{"formula": "h-HoMnO₃", "xc": "optB86b-vdW", "atomic volume [Å3/atom]": 12, "lab value": "volume = 12.43 Å³/atom (diffraction)"}
{"formula": "GdFeO₃", "sg": "Pnma", "xc": "optB88-vdW", "atomic volume [Å3/atom]": 12, "lab value": "volume = 11.50 Å³/atom (diffraction)"}
{"formula": "Li₂ZnSnSe₄", "sg": "Pc", "xc": "r²SCAN0", "lattice parameter a [Å]": 6.704, "b-axis length [Å]": 7.043, "unit-cell parameter c [Å]": 10.696, "lattice parameter β [deg]": 128.75, "lab value": "a = 6.685, b = 7.03 Å (single crystal, 296 K, single-crystal X-ray diffraction, on the paper's own axes)"}
{"formula": "MgGa₂S₄", "sg": "C2/c", "xc": "r²SCANh", "remark": "of the electrons alone, at long wavelengths", "index of refraction (n)": 2.23, "birefringence magnitude": 0.0754}
{"formula": "Hg₂SO₄", "sg": "P2/c", "xc": "rev-vdW-DF2", "heat of formation [eV atom⁻¹]": -1.0, "lab value": "formation enthalpy = -743.09 kJ/mol (298 K)"}
{"formula": "SiB₆", "sg": "Pm3̄m", "xc": "DFT (LDA)", "heat of formation [eV atom⁻¹]": 0.5, "lab value": "SiB6 (phase not stated): formation enthalpy = -117 kJ/mol"}
{"formula": "chalcopyrite AgAlS₂", "xc": "HSE06+D3", "calculated band gap [eV]": 3.3, "lab value": "band gap = 3.13 eV (single crystal, room-temperature gap)"}
{"formula": "cubic BaF2", "sg": "Fm-3m", "xc": "RPBE", "bulk modulus B [GPa]": 45, "lab value": "bulk modulus = 57 GPa (cubic, 293 K, polycrystal average from single-crystal data)"}